Calculated properties

DFT-LDA gives tetragonal VMnFeMg (P4/nmm) (remark: doubtful) a N(E) within ~0.4 eV of E_F of 1.166 states/eV per atom, a spin polarization ratio near the Fermi energy of -33.34 % and a largest local spin magnetic moment μ_spin of 2.444 μ_B.

rev-vdW-DF2 gives SnPt2O6 (C2/m) (+1.5% shear strain between [001] and [010]) an energy relative to the unstrained structure of 0.491 meV/atom and a shear stress of 0.858 GPa.

DFT (PBEsol) predicts that BaSrZrTiO6 (F-43m) has an average electron effective mass of 0.58 m0.

GW (G0W0@PBE) gives rutile germanium oxide (+0.5% uniaxial strain along [100]) a calculated smallest direct gap of 3.615 eV. Experiment gives unstrained GeO2 (rutile, P42/mnm) a band gap of 4.6 eV (single crystal, spectroscopic ellipsometry).

OFR2 predicts that trigonal In3Al2BP6 (P3m1) (at 3 GPa) has a calculated VBM–CBM gap of 0.00 eV.

PET-OMat-S (machine-learned potential) predicts that hexagonal Co3Ni (P-6m2) (+1% biaxial strain in the (0001) plane, other dimensions held) has an energy relative to the unstrained structure of 2.806 meV/atom and a mean in-plane stress (negative in compression) of 4.079 GPa.

TASK gives monoclinic MnAu3Ga (P21/m) (spins ferromagnetic) a magnetic moment per atom of 0.89 μB/atom.

r2SCAN0 gives tetragonal Ca4Mg4Si3Ge (I4mm) (+1% biaxial strain in the (001) plane) a calculated smallest direct gap of 1.238 eV.

HSE06 hybrid DFT gives rhombohedral Ga3Al4P6As (R3m) a calculated smallest direct gap of 2.429 eV.

HSE06 hybrid DFT predicts that tetragonal EuCo4P3 (P4/mmm) has a formation enthalpy of -0.52 eV/atom.

B3LYP gives 4H-SiC (P63mc) (started as P63mc (form 2)) a calculated smallest direct gap of 5.030 eV. In experiments on SiC (3C, F-43m), the smallest direct gap is 6.0 eV (298 K).

HSE06 hybrid DFT gives ZrMn4In (F-43m) (spins tetrahedral) a N(E) within ~0.2 eV of E_F of 0.504 states/eV per atom and a largest local spin magnetic moment μ_spin of 3.122 μ_B.

MACE-MPA-0 (machine-learned potential) predicts that δ-hafnium mononitride has a formation enthalpy of -1.82 eV/atom. In experiments on HfN (Fm-3m), the formation enthalpy is -369.4 kJ/mol (NaCl type).

HSE06 hybrid DFT predicts that Cu2PdAuSn2 (P4/nmm) has a calculated VBM–CBM gap of 0.00 eV.

DFT (PBEsol) predicts that monoclinic MgTiGe2O7 (C2) has a volume per atom of 11.6 Å3/atom.

MACE-MPA-0 (machine-learned potential) predicts that orthorhombic Y4Sb3S (Pmm2) (+1.5% biaxial strain in the (100) plane) has an energy relative to the unstrained structure of 4.314 meV/atom and a mean in-plane stress (negative in compression) of 1.574 GPa.

EAM (force field) predicts that cubic Au3Cu (Pm-3m) has a Voigt–Reuss–Hill shear modulus of 30.15 GPa, a Young's modulus (Voigt–Reuss–Hill average) of 86.23 GPa, a c11 of 223.3 GPa, a c12 of 195.2 GPa, a c44 of 50.06 GPa and a Voigt-Reuss-Hill Poisson ratio ν_VRH of 0.430.

DFT (PBEsol) predicts that CrWB4 (P6/mmm) has a formation enthalpy of -0.26 eV/atom.

HSE06 hybrid DFT gives monoclinic Ni4Co2AuIn3 (Pm) (+1.5% biaxial strain in the (001) plane, other dimensions held) a magnetic moment per atom of 0.64 μB/atom.

rev-vdW-DF2 gives triclinic C20H14N4 (P-1) (at 3 GPa) a calculated smallest direct gap of 1.887 eV.

rev-vdW-DF2 predicts that Bi4Se3Te3 (R3m) (remark: doubtful: the gap is so narrow that the bands may be crossed or inverted) has a calculated VBM–CBM gap of 0.13 eV.

PET-MAD-S 1.6 (machine-learned potential) gives TlAuSe (Cmcm) a volume per atom of 29.4 Å3/atom.

r2SCAN meta-GGA predicts that monoclinic WMo3N4 (C2/m) has a shortest N–neighbor distance in the first coordination shell of 2.149 Å and a first-shell N bond distance (max.) of 2.224 Å.

r2SCAN meta-GGA gives Ti2WMoCo8 (P3m1) (remark: doubtful) a volume per atom of 12.3 Å3/atom.